Calculated properties

compound  symmetry  case  theory  remark  result  measured
wurtzite-stannite Ag2HgSnSe4  -  -  TM  -  theoretical electronic gap between occupied and empty levels 0.000 eV  -
monoclinic AgZnInTe3(010)  Cm, No. 8  film thickness 4.5 Å  DFT-PBEsol  -  E_vac − E_CBM 3.71 eV  -
trigonal GaAl5P4As2  P3m1, No. 156  Zn atom occupying an Al lattice site (ZnAl) (site 1 of 5), 5% Zn substitution  DFT-PBEsol  doubtful  total spin magnetic moment of the cell 0.423 μ_B; maximum local spin moment 0.042 μ_B  -
orthorhombic Hf2Zr2NbN5  Imm2, No. 44  -  DFT-HSE06  -  mean density of states in a window of roughly ±0.2 eV centred on EF 0.306 states/eV per atom  -
tetragonal CaPtAuAl2  P4/nmm, No. 129  neutral N at an interstitial site (N_i), periodic cell with 30 atoms  DFT-r2SCAN  -  max. displacement of host atoms 0.448 Å  -
La2Ni2GeSi  P-6m2  Pt substituting for Ni (next to 3 Ge), 1 in 8  SevenNet-0 (machine-learned potential)  -  substitution energy E_sub -1.19 eV  -
tetragonal Mn3FeAl4  P4/mmm, No. 123  -  DFT-PBEsol  -  cell length a 2.825 Å; length of lattice vector c 12.24 Å  -
hexagonal BaPd2Al9  P6/mmm, No. 191  Ni atom occupying a Pd lattice site (NiPd), 1 in every 4 substituted  DFT-r2SCAN  -  mean density of states in a window of roughly ±0.4 eV centred on EF 0.326 states/eV per atom  -
tetragonal Ni9GeSb2  P4/mmm, No. 123  Pt atom occupying a Ni lattice site (PtNi) (site 4 of 4), 5.56% Pt substitution  DFT (LDA)  -  mean density of states in a window of roughly ±0.4 eV centred on EF 0.686 states/eV per atom  -
rhombohedral NiCuSn6  R-3, No. 148  -  DFT-r2SCAN  -  lowest zone-center optical phonon frequency (negative if imaginary) 39.15 cm-1  -
trigonal Ba2SrS3(10-10)  P-3m1, No. 164  film thickness 7.6 Å  HLE17  -  theoretical band-gap energy 3.04 eV  -
Sc5SiTe4  I4/m  (100) surface, 18.2 Å film  DFT (LDA)  -  mean density of states in a window of roughly ±0.2 eV centred on EF 0.566 states/eV per atom  -
rhombohedral MoPd4  R-3m, No. 166  neutral vacancy on the Pd sublattice (VPd) (next to 12 Pd), 35-atom supercell, Pd-rich conditions  PET-OMat-S (machine-learned potential)  -  formation enthalpy 1.31 eV  -
monoclinic TaS4  C2/c, No. 15  Se atom occupying a S lattice site (SeS) (site 4 of 4), 1 in every 32 substituted  MS1  doubtful: it includes the strain energy of another functional's geometry  substitution energy E_sub 0.15 eV  -
orthorhombic ordered In0.25Ga0.25Al0.5N  Amm2, No. 38  neutral vacancy on the Ga sublattice (VGa), 32-atom supercell, referenced to the pure elements  DFT-HSE06  doubtful: it includes the strain energy of another functional's geometry  formation enthalpy 7.31 eV  -
Ni3Sn2Sb  Cmcm  (110) surface, 11.8 Å film  HSEsol  -  mean density of states in a window of roughly ±0.2 eV centred on EF 0.399 states/eV per atom  -
rhombohedral ZrV3C4  R-3m, No. 166  N atom occupying a C lattice site (N_C) (next to 6 V), 1 in every 16 substituted  DFT-PBEsol  -  mean density of states in a window of roughly ±0.4 eV centred on EF 0.436 states/eV per atom  -
tetragonal MgZn5O6  P-4m2, No. 115  neutral H at an interstitial site (H_i), periodic cell with 48 atoms  PBEsol+D3(BJ)  -  theoretical largest spacing between adjacent energy levels near the Fermi level 0.862 eV; theoretical electronic gap between occupied and empty levels 0.000 eV  -
trigonal InAlBP3(11-20)  P3m1, No. 156  film thickness 7.4 Å  GW (G0W0@r2SCAN)  -  theoretical minimum direct energy gap 2.115 eV  -
stannite-type Cu2ZnSiTe4  -  As atom occupying a Si lattice site (AsSi), 1 in every 4 substituted  r2SCAN+D3(BJ)-ATM  -  substitution energy E_sub 0.89 eV  -
orthorhombic inverse perovskite Ca3SiO  Pnma, No. 62  -  DFT-PBEsol  -  volume per atom 20.4 A^3/atom  volume 20.98 Å³/atom (diffraction)
monoclinic Mg2IrZn2(001)  C2/c, No. 15  film thickness 9.9 Å  DFT-HSE06  -  WF 3.91 eV  -
LaNi2SbN  Cmcm  (100) surface, 7.5 Å film  r2SCAN+rVV10  -  WF 4.02 eV  -
MgTeMoO6  P21212  -  optB88-vdW  doubtful  hole conductivity effective mass (directional harmonic mean) 4.147 m_e  -
tetragonal KAuC2(110)  P4/mmm, No. 123  film thickness 6.0 Å  HSE12  -  E_vac − E_VBM 5.86 eV  -
tetragonal AgZnVO4  I-4, No. 82  -  PET-OMat-S (machine-learned potential)  -  incompressibility 56 GPa  -
cubic WN2  Fd-3m, No. 227  vanadium atom occupying a W lattice site, 25% V substitution  DFT-PBEsol  -  theoretical electronic gap between occupied and empty levels 0.000 eV  -
SrMgAl4  P6/mmm  -  DFT-PBEsol  -  volume per atom 21.9 A^3/atom  -
monoclinic Th4PNAs2O2  Pm, No. 6  -  DFT-HSE06  -  CBM effective mass 0.58 m_e  -
tetragonal MoIr2Co  I4/mmm, No. 139  -  DFT-PBEsol  -  incompressibility 315 GPa  -
orthorhombic MoSi2(001)  Pnma, No. 62  film thickness 12.5 Å  PET-OMAD-S (machine-learned potential)  -  surface energy 2.71 J/m²  -
monoclinic PbSe  C2/m, No. 12  -  rVV10  -  VRH shear modulus G 13.31 GPa; Young's modulus E in the Hill approximation 34.15 GPa; νH 0.283  PbSe (Fm-3m): shear modulus 26.2 GPa (isotropic average of measured elastic constants), Young's modulus 64.3 GPa (polycrystal, resonant ultrasound spectroscopy), Poisson's ratio 0.291 (isotropic average of measured elastic constants)